Calculated properties

Compound, Symmetry, experiment, Functional, Remark, Result
tetragonal Fe3Rh, "P4/mmm, tetragonal", -, PBE, -, anisotropy field μ0H_A (PBE) 0.9 T; magnetic hardness parameter κ (PBE) 0.46; theoretical limit of the maximum energy product (BH)_max in PBE 877 kJ/m³; μ_0M (PBE) 2.12 T
trigonal Al2C2Ca, "P-3m1, trigonal", -, r2SCAN, -, magnetic moment per atom 0.00 Bohr magnetons per atom
rhombohedral NaSbTe2, "R-3m, rhombohedral", "NaSbTe2 (alloy, Fm-3m): band gap 0.47 eV", HSE06, -, theoretical Eg (direct) 1.47 eV
rhombohedral C2MnNa2O6, "R-3m, rhombohedral", -, r2SCAN+U, -, V/N 11.2 Å^3/atom
Li2RuH8, I-42m, -, "PBEsol, harmonic", -, "lowest zone-centre optic phonon wavenumber calculated with PBEsol (negative when imaginary) 63 cm^-1; PBEsol maximum zone-center phonon frequency without the nonanalytic term 2031 cm^-1; min ωph(q) over cell-doubling q (PBEsol, < 0 if imaginary) -98 cm^-1; PBEsol frequency of the most unstable phonon mode (negative, or 0 if no mode is unstable) -98 cm^-1; highest phonon frequency calculated with PBEsol 2048 cm^-1"
rhombohedral H7NSi, "R3m, rhombohedral", -, r2SCAN+D4, -, magnetic moment per atom 0.00 Bohr magnetons per atom
hexagonal Cs2F6MgMn, "P63mc, hexagonal", -, r2SCAN+U, the magnetic order is undecided, magnetic moment per atom 0.00 Bohr magnetons per atom
HgZnGeSe4, I-4, -, r2SCAN+rVV10, -, V/N 25.1 Å^3/atom
Ba3Sn3O8(OH)2, Pm, -, r2SCAN+rVV10, -, calculated density 6.41 g/cm³; energy relative to the most stable decomposition products 72 meV/atom; crystal binding energy relative to isolated atoms 5.04 eV atom⁻¹
NaPH2, P21/m, -, r2SCAN, -, V/N 15.4 Å^3/atom
tetragonal Ge2LiSc2, "P4/mbm, tetragonal", -, r2SCAN, -, calculated density 4.30 g/cm³; energy relative to the most stable decomposition products 70 meV/atom; crystal binding energy relative to isolated atoms 4.21 eV atom⁻¹; density of states at the Fermi level 0.63 per eV per atom
tetragonal B2C2La, "P4/mbm, tetragonal", volume 11.55 Å³/atom (diffraction), r2SCAN, -, V/N 11.6 Å^3/atom
tetragonal CdHgN8P4, "P-4, tetragonal", -, r2SCAN, -, shear elastic modulus 88 GPa; elastic modulus (E) 225 GPa
orthorhombic CoF4Na, "Fdd2, orthorhombic", -, r2SCAN+U, -, site magnetic moment (max.) 3.07 Bohr magnetons; net magnetization 0.00 T; energy by which FM order is favored over the best competing order -40.2 meV per magnetic atom
rhombohedral AlMg2O6Ta, "R3, rhombohedral", -, HSE06, -, magnetic moment per atom 0.00 Bohr magnetons per atom
orthorhombic Cl6LiMn2Na, "Pmn21, orthorhombic", -, a study of an altermagnet's splitting in HSE06 (with r2SCAN's k-mesh correction), from a coarse k-mesh, average altermagnetic spin splitting (HSE06) 0.007 eV